Simulation summary

Lu₂Cu₂SrPbSe₆ (Amm2) / MS-PBEl (remark: doubtful: it includes the strain energy of another functional's geometry) / formation energy per atom: -1.23 eV/atom
CaRuPb2O6 (R-3), R-3 order with 57% unlike pairs / DFT-HSE06 (remark: doubtful: the run may have ended in a false, metastable or unconverged electronic or spin state) / calculated E_g: 0.00 eV
Hf (R3̄m) / DFT-r2SCAN / electronic density of states near the Fermi level (within about 0.2 eV): 0.911 states/eV per atom / Fermi-surface average of v_F: 3.965 10⁵ m/s
TaRhAu (I4mm) / PBEsol+DMFT / largest lasting magnetic moment of any d shell in the paramagnetic regime: 0.046 μ_B / highest instantaneous on-site magnetic moment of the d electrons: 1.225 μ_B / quasiparticle mass enhancement: 1.037
O (P4₂/mnm) / r2SCAN+rVV10 / calculated E_g: 1.72 eV
monoclinic benzene (C₆H₆), 1 GPa / HSE06+D3 / volume: 8.8 A^3/atom; vs lab value: C6H6 (P21/c) at ambient pressure: volume 9.30 Å³/atom (298 K, diffraction)
YPd₅Al₂ (I4/mmm) / SevenNet-0 (machine-learned potential) / formation energy per atom: -0.95 eV/atom
In3Al2GaN5As (Cm), -1.5% uniaxial strain along [010] / DFT-HSE06 / electronic density of states near the Fermi level (within about 0.4 eV): 0.052 states/eV per atom
MnFe₅Al₄ (P4/mmm) / DFT (LDA) / electronic density of states near the Fermi level (within about 0.2 eV): 1.106 states/eV per atom / spin polarisation in the vicinity of the Fermi level: -3.71 % / maximum site-projected spin moment: 1.509 μ_B
Bi₂Sn₃As₆ (R3m) / DFT-r2SCAN / calculated E_g: 0.00 eV
U₂Co₃Si (P6₃/mmc), under biaxial strain of +1.2% in the (0001) plane / DFT-PBEsol / electronic density of states near the Fermi level (within about 0.4 eV): 1.601 states/eV per atom / spin polarisation in the vicinity of the Fermi level: 7.92 % / maximum site-projected spin moment: 0.297 μ_B / total energy per atom referenced to zero strain: 3.789 meV atom⁻¹ / mean in-plane stress σ_∥ (positive = tensile): 3.928 GPa
SrRhIrGe₂ (I4̄m2), under biaxial strain of +1.5% in the (110) plane / DFT-r2SCAN / electronic density of states near the Fermi level (within about 0.2 eV): 0.246 states/eV per atom / total energy per atom referenced to zero strain: 4.898 meV atom⁻¹ / mean in-plane stress σ_∥ (positive = tensile): 2.801 GPa
Zr₄N₂O₅ (I4cm), under biaxial strain of -1% in the (110) plane / DFT-r2SCAN / unit-cell edge length a: 10.20 Å / cell length c: 9.988 Å / crystallographic density D_x: 6.043 g/cc / mean nearest-neighbour distance: 2.150 Å / minimum first-shell distance around O: 2.133 Å / longest O bond length in the first coordination shell: 2.312 Å
Pt₃Se₄Te₂ (Cm) / HSE06+D3(BJ) / electronic density of states near the Fermi level (within about 0.2 eV): 0.190 states/eV per atom
ordered Mg₀.₇₅Zn₀.₂₅S₀.₂₅Te₀.₂₅Se₀.₅ (Amm2) / DFT-PBEsol / bulk modulus B: 48 GPa
EuNiSi₃ (I4mm) / BEEF-vdW / electronic density of states near the Fermi level (within about 0.2 eV): 0.439 states/eV per atom / spin polarisation in the vicinity of the Fermi level: 35.52 % / maximum site-projected spin moment: 6.468 μ_B
Cu₂Al₃ (P3̄m1), +2.4% uniaxial strain parallel to [11̄00] / EAM (force field) / total energy per atom referenced to zero strain: 6.416 meV atom⁻¹ / axial stress under uniaxial loading (tensile positive): 5.886 GPa
BeHgCuS₃ (Imm2) / BEEF-vdW (remark: doubtful: it includes the strain energy of another functional's geometry) / formation energy per atom: -0.37 eV/atom
Zr₈NiPtGa₂ (P422) / DFT-PBEsol / formation energy per atom: -0.52 eV/atom
WPt₆Ti₅ (Cmmm) / DFT (LDA) (remark: doubtful: it includes the strain energy of another functional's geometry) / formation energy per atom: -0.81 eV/atom
C₃₂H₃₀O₈S₂ (P1̄), 1 GPa / vdW-DF-cx (remark: doubtful: the result may have an error that comes from the set-up or the analysis) / electron band mass: 4.20 m0
GaB₄P₅ (R3m) / DFT-r2SCAN / formation energy per atom: -0.32 eV/atom
Rh2ZnPtBi8 (I4/mmm) / DFT-r2SCAN / electronic density of states near the Fermi level (within about 0.4 eV): 0.347 states/eV per atom
AgCo₄ (I4/m), under biaxial strain of -3% in the (001) plane / DFT-PBEsol / net magnetization: 1.30 Bohr magnetons per atom
YPt₂Sn (P6₃/mmc) / r2SCAN+rVV10 (remark: doubtful: it includes the strain energy of another functional's geometry) / formation energy per atom: -1.12 eV/atom
ZrSnSi₆C₄Ge₄ (Amm2) / PET-OMAD-S (machine-learned potential) / volume: 16.1 A^3/atom
FeCo₇ (Fm3̄m), under biaxial strain of +1% in the (001) plane / MEAM (force field) / volume: 11.3 A^3/atom
Nb3W2Mo4 (P-3m1) / SCAN (remark: doubtful: it includes the strain energy of another functional's geometry) / formation energy per atom: -0.11 eV/atom
GaAl₂S₃ (C2/m) / DFT (LDA) / calculated minimum direct energy gap: 1.983 eV
LuAuTe₂ (R3̄m) / PET-MAD-S 1.6 (machine-learned potential) / volume: 27.2 A^3/atom
ordered Sn₀.₅Ge₀.₂₅Si₀.₂₅N (I4̄) / PET-OMAD-S (machine-learned potential) (remark: without LO-TO splitting) / highest Γ-point phonon frequency: 855 cm⁻¹
Co9CuSn2 (P-3m1) / MACE-MPA-0 (machine-learned potential) / formation energy per atom: 0.15 eV/atom